Task: estimate the rev-vdW-DF2 result for Ge$_3$As$_2$Te$_6$ [Cm].
Answer: V/N 28 Å^3/atom

Q: What does DFT-PBEsol give for Li$_{12}$Ca$_2$La$_2$Te$_3$ [P4/nmm]?
A: The V/N is 25 Å^3/atom.

Q: What does DFT (r2SCAN) give for Mg$_4$P$_6$N$_{12}$Te [P6$_3$mc]?
A: The V/N is 14 Å^3/atom.

Task: estimate the r2SCAN+U result for ZnFeGaO$_4$ [Imma].
Answer: V/N 11 Å^3/atom

Task: estimate the DFT (r2SCAN) result for Ba$_2$Re$_2$O$_9$ [Pnma].
Answer: V/N 17 Å^3/atom

Q: What does hybrid DFT (HSE06) give for Ba2BiNbO6 [R-3]?
A: The V/N is 16 Å^3/atom.

Task: estimate the DFT (r2SCAN) result for Ba$_3$Pt$_4$As$_4$ [Immm].
Answer: V/N 24 Å^3/atom

Q: What does DFT (r2SCAN) give for MgTc$_2$B$_2$ [P4/mbm]?
A: The V/N is 11 Å^3/atom.

Q: What does DFT (r2SCAN) give for Ir$_3$B$_2$ [R$\bar{3}$c]?
A: The V/N is 12 Å^3/atom.

Q: What does hybrid DFT (HSE06) give for Rb$_4$TlZr$_7$Ti$_4$Nb$_7$O$_{42}$ [P1]?
A: The V/N is 17 Å^3/atom.

Measurements on LaN (Fm-3m) find a volume of 18.50 Å³/atom (diffraction).
Q: What does r2SCAN+rVV10 give for rock-salt LaN [Fm-3m]?
A: The V/N is 18 Å^3/atom.

Task: estimate the DFT (r2SCAN) result for Mg$_2$SnN [Pbcm].
Answer: V/N 17 Å^3/atom